Computed values

Within r²SCAN+D4, Y3SiTe6 [C2/m] is found to have a compression modulus of 16 GPa.

Mn5FeCo6 [Cmmm] was studied in r2SCAN meta-GGA, where its compression modulus equals 208 GPa.

Within r2SCAN meta-GGA, Fe5Co4Ge [Cmmm] is found to have a compression modulus of 195 GPa.

NaGeS2 [P-1] was studied in r2SCAN meta-GGA, where its compression modulus equals 19 GPa.

Within r²SCAN+rVV10, Ca3Sc8In3S16 [C2/m] is found to have a compression modulus of 60 GPa.

Rb2KZr2I7 [C2/c] was studied in r²SCAN+rVV10, where its compression modulus equals 16 GPa.

Within r2SCAN meta-GGA, scheelite-type BaWO4 [I41/a] is found to have a compression modulus of 63 GPa. In experiments on it, the bulk modulus is 52 GPa (scheelite, 300 K, powder x-ray diffraction under pressure).

VO(SeO3)F [P21] was studied in r²SCAN+rVV10, where its compression modulus equals 33 GPa.

Within r2SCAN meta-GGA, LiGdSi2N4 [Pca21] is found to have a compression modulus of 158 GPa.

Li2Zr3N4 [P63mc] was studied in r2SCAN meta-GGA, where its compression modulus equals 136 GPa.

Within r²SCAN+U, Cu6PtO8 [Immm] is found to have a compression modulus of 128 GPa.

Within r2SCAN meta-GGA, Os4GeSi3 [R-3m] is found to have a compression modulus of 303 GPa.

Within r2SCAN meta-GGA, GdMgAlO4 [P21/c] is found to have a compression modulus of 180 GPa.

Within r2SCAN meta-GGA, brianite (Na2CaMg(PO4)2) is found to have a compression modulus of 92 GPa.

La2ReO5 [I4/m] was studied in r²SCAN+rVV10, where its compression modulus equals 149 GPa.

Ba2AlB4O9Cl [P42nm] was studied in r2SCAN meta-GGA, where its compression modulus equals 61 GPa.